First-principles data

anti-rutile Ti$_{2}$N by hybrid DFT (HSE06) => volume 12.1 Å³/atom; vs measured: volume = 12.37 Å³/atom (diffraction)
BeZnTe2 (R3m) by mBEEF => volume 25.6 Å³/atom
MoSiGe (P3$_{2}$12) by DFT (PBEsol) => volume 14.0 Å³/atom
La$_{6}$Sb$_{3}$Se$_{2}$S (C2/m) by hybrid DFT (HSE06) => volume 31.2 Å³/atom